{"formula": "Au2PSe4", "sg": "I-42m, tetragonal", "xc": "PBEsol+D3(BJ)", "remark": "doubtful: it includes the strain energy of another functional's geometry", "formation energy [eV per atom]": 0.16}
{"formula": "ordered Ge0.75Si0.25O2", "sg": "P2/m, monoclinic", "xc": "PET-OMAD-S (machine-learned potential)", "bulk modulus B [GPa]": 237}
{"formula": "ferroelectric LiTaO3", "sg": "R3c", "experiment": "smallest direct gap = 4.9 eV (298 K)", "xc": "MS1", "remark": "doubtful: the cell may not be fully relaxed", "computed direct band gap [eV]": 4.243}
{"formula": "AlPS4", "sg": "I-4, tetragonal", "case": "(001) plane strained biaxially by -1%", "experiment": "unstrained AlPS4 (P222): volume = 23.99 Å³/atom (diffraction)", "xc": "DFT-PBEsol", "V/N [A^3/atom]": 21.8}
{"formula": "Mn2GaC", "sg": "C2/m, monoclinic", "xc": "DFT (r2SCAN)", "formation energy [eV per atom]": -0.16}
{"formula": "MnCdSe2", "sg": "R-3m, rhombohedral", "case": "same cell size and shape as MnHgSe2", "xc": "AM05", "magnetization M [μB per atom]": 0.65}
{"formula": "SbGaF6", "sg": "R-3, rhombohedral", "xc": "hybrid DFT (HSE06)", "lowest optical-branch frequency at the BZ center (negative for an imaginary mode) [1/cm]": 67.15}
{"formula": "CsIrSe2", "sg": "P-3m1, trigonal", "xc": "hybrid DFT (HSE06)", "V/N [A^3/atom]": 25.6}
{"formula": "zinc-blende CdSe", "sg": "F-43m", "case": "+3% uniaxial strain along [110]", "experiment": "unstrained CdSe (sphalerite, F-43m): band gap = 1.7 eV (300 K, direct)", "xc": "PBE0", "computed direct band gap [eV]": 2.042, "energy relative to the unstrained structure [meV/atom]": 3.674, "uniaxial normal stress (compression negative) [GPa]": 1.367}
{"formula": "ordered Mg0.5Zn0.5S", "sg": "P3m1, trigonal", "case": "uniaxial strain ∥ [1-100]: +2%", "xc": "DFT-PBEsol", "remark": "without LO-TO splitting", "highest optical phonon frequency at Γ [1/cm]": 364}
{"formula": "rock salt MgSe", "sg": "Fm-3m, cubic", "case": "[111] axis strained by -3%, remaining dimensions unchanged", "xc": "PET-OMat-S (machine-learned potential)", "energy relative to the unstrained structure [meV/atom]": 7.184, "uniaxial normal stress (compression negative) [GPa]": -3.695}
{"formula": "HfMnAu4", "sg": "P4/mmm, tetragonal", "case": "at a pressure of 4 GPa", "xc": "DFT-PBEsol", "average DOS within approximately ±0.2 eV of the Fermi level [states/eV per atom]": 0.430, "spin polarization near E_F [%]": 15.93, "largest local magnetic moment (spin contribution) [μB]": 3.947}
{"formula": "IrRu3", "sg": "Pm-3m", "xc": "PET-OMat-S (machine-learned potential)", "V/N [A^3/atom]": 14.0}
{"formula": "Rb2TeO3", "sg": "P321, trigonal", "xc": "DFT-PBEsol", "lowest optical-branch frequency at the BZ center (negative for an imaginary mode) [1/cm]": 57.30}
{"formula": "Ti2NiPd2", "sg": "Cm", "xc": "EAM (force field)", "bulk modulus B [GPa]": 129}
{"formula": "CsCl-type CoGa", "xc": "r²SCAN+rVV10", "average DOS within approximately ±0.4 eV of the Fermi level [states/eV per atom]": 0.565}
{"formula": "ScNi4Ga", "sg": "Cmmm", "xc": "DFT (LDA)", "V/N [A^3/atom]": 12.5}
{"formula": "PdAu2AgIn", "sg": "P3m1, trigonal", "xc": "DFT (r2SCAN)", "formation energy [eV per atom]": -0.16}
{"formula": "Cd5S2SeTe2", "sg": "I-4m2, tetragonal", "xc": "PET-OMat-S+D3(BJ) (machine-learned potential)", "remark": "without LO-TO splitting", "highest optical phonon frequency at Γ [1/cm]": 260}
{"formula": "LuInTa2O8", "sg": "Cm, monoclinic", "xc": "DFT (LDA)", "remark": "doubtful", "average electron effective mass [m0]": 0.81}
{"formula": "BaCu2P4", "sg": "Fddd, orthorhombic", "xc": "hybrid DFT (HSE06)", "formation energy [eV per atom]": -0.38}
{"formula": "Mg3Zn2S3Se2", "sg": "R3m, rhombohedral", "case": "uniaxial strain ∥ [1-100]: -0.75%", "xc": "DFT-PBEsol", "unit cell dimension a [Å]": 3.976, "unit cell dimension c [Å]": 48.95, "density ρ [g/cm³]": 3.384, "average nearest-neighbour interatomic distance [Å]": 2.392, "shortest Mg–X distance (X in the first shell) [Å]": 2.433, "longest Mg–neighbour distance in the first coordination sphere [Å]": 2.580}
{"formula": "Ag3PdNi", "sg": "P2/m, monoclinic", "case": "at a pressure of 16 GPa", "xc": "DFT (r2SCAN)", "average DOS within approximately ±0.2 eV of the Fermi level [states/eV per atom]": 0.479}
{"formula": "BeCdSi2P4", "sg": "I-4, tetragonal", "xc": "DFT-PBEsol", "formation energy [eV per atom]": -0.26}
{"formula": "MgRuGa", "sg": "Pmmm, orthorhombic", "xc": "DFT-PBEsol", "V/N [A^3/atom]": 17.9}
{"formula": "Mg2Be2SSe3", "sg": "P3m1, trigonal", "xc": "DFT-PBEsol", "θ_D from elastic constants [K]": 305.4}
{"formula": "Si2CSn", "sg": "Fmm2, orthorhombic", "case": "(001) plane strained biaxially by +3.6%", "xc": "DFT-PBEsol", "V/N [A^3/atom]": 19.3}
{"formula": "ZrScRh10", "sg": "C2/m, monoclinic", "xc": "DFT-PBEsol", "V/N [A^3/atom]": 14.4}
{"formula": "Bi2In2S5O", "sg": "P1, triclinic", "case": "(010) plane strained biaxially by -1.5%", "xc": "DFT (r2SCAN)", "total (electronic + ionic) dielectric constant": 40.1}
{"formula": "YCo3B2", "sg": "P6/mmm, hexagonal", "xc": "DFT (r2SCAN)", "average DOS within approximately ±0.2 eV of the Fermi level [states/eV per atom]": 0.552, "unscreened plasma energy averaged over polarisation directions [eV]": 4.316, "basal-plane Drude plasma energy ħω_p [eV]": 2.401, "unscreened plasma frequency along c [eV]": 6.660, "orientation-averaged ρλ product [10⁻¹⁶ Ω m²]": 10.50, "in-plane ρ_0 × λ (⊥ c) [10⁻¹⁶ Ω m²]": 29.00}
{"formula": "ZnSnS3", "sg": "R-3, rhombohedral", "xc": "MACE-MPA-0+D3(BJ) (machine-learned potential)", "formation energy [eV per atom]": -0.57}
{"formula": "ordered Cd0.6Zn0.4Te", "sg": "R3m, rhombohedral", "xc": "PET-OMat-S (machine-learned potential)", "lowest optical-branch frequency at the BZ center (negative for an imaginary mode) [1/cm]": 22.48}